When triclinic FeLaN3 (#2) is calculated with r2SCAN, the relative change in magnetic moment per unit volumetric strain, (dM/M)/(dV/V) is 1.13 and the modulus of hydrostatic compression is 98.6 GPa.

We ran r2SCAN on trigonal Ti2AlSr3O9 (#164) and found that its relative change in magnetic moment per unit volumetric strain, (dM/M)/(dV/V) is 1.13 and its modulus of hydrostatic compression is 180 GPa.

When orthorhombic FeSr2BaO5 (#71) is calculated with r2SCAN+U, the relative change in magnetic moment per unit volumetric strain, (dM/M)/(dV/V) is 0.25 and the modulus of hydrostatic compression is 108 GPa.

When orthorhombic IrCoLa2 (#38) is calculated with r2SCAN, the relative change in magnetic moment per unit volumetric strain, (dM/M)/(dV/V) is 1.09 and the modulus of hydrostatic compression is 56.6 GPa.

We ran r2SCAN+rVV10 on monoclinic SnCrS3 (#11) and found that its relative change in magnetic moment per unit volumetric strain, (dM/M)/(dV/V) is 0.28 and its modulus of hydrostatic compression is 35.8 GPa.

When MnIrS3 (R-3) is calculated with r2SCAN, the relative change in magnetic moment per unit volumetric strain, (dM/M)/(dV/V) is 0.81 and the modulus of hydrostatic compression is 101 GPa.

When cubic InEu3O (#221) is calculated with r2SCAN+rVV10, the relative change in magnetic moment per unit volumetric strain, (dM/M)/(dV/V) is 0.09 and the modulus of hydrostatic compression is 52.3 GPa.

We ran r2SCAN+rVV10 on MnTeSe4 (C2/m) and found that its relative change in magnetic moment per unit volumetric strain, (dM/M)/(dV/V) is -0.04 and its modulus of hydrostatic compression is 27.1 GPa.

We ran r2SCAN on orthorhombic Nb2SrF11 (#72) and found that its relative change in magnetic moment per unit volumetric strain, (dM/M)/(dV/V) is 0.03 and its modulus of hydrostatic compression is 56.0 GPa.

We ran r2SCAN+rVV10 on hexagonal RhLa6Sb2 (#189) and found that its relative change in magnetic moment per unit volumetric strain, (dM/M)/(dV/V) is 3.84 and its modulus of hydrostatic compression is 48.8 GPa.

When tetragonal Al2AgIr2NiTi2 (#115) is calculated with r2SCAN, the relative change in magnetic moment per unit volumetric strain, (dM/M)/(dV/V) is 0.83 and the modulus of hydrostatic compression is 195 GPa.

When tetragonal FeB (#141) is calculated with r2SCAN, the relative change in magnetic moment per unit volumetric strain, (dM/M)/(dV/V) is 1.48 and the modulus of hydrostatic compression is 230 GPa. Experimentally, FeB (Pnma) has a bulk modulus of 248 GPa (powder, X-ray diffraction in a diamond anvil cell to 24 GPa).

When ScTa2Ru3 (P4/mmm) is calculated with r2SCAN, the relative change in magnetic moment per unit volumetric strain, (dM/M)/(dV/V) is 6.93 and the modulus of hydrostatic compression is 217 GPa.

We ran r2SCAN on orthorhombic WCa3N3 (#63) and found that its relative change in magnetic moment per unit volumetric strain, (dM/M)/(dV/V) is -0.31 and its modulus of hydrostatic compression is 85.4 GPa.

When La5YMg4 (P4/mmm) is calculated with r2SCAN, the relative change in magnetic moment per unit volumetric strain, (dM/M)/(dV/V) is 2.41 and the modulus of hydrostatic compression is 33.4 GPa.

When tetragonal Al2Pt2CoFeTi2 (#115) is calculated with r2SCAN, the relative change in magnetic moment per unit volumetric strain, (dM/M)/(dV/V) is 1.31 and the modulus of hydrostatic compression is 183 GPa.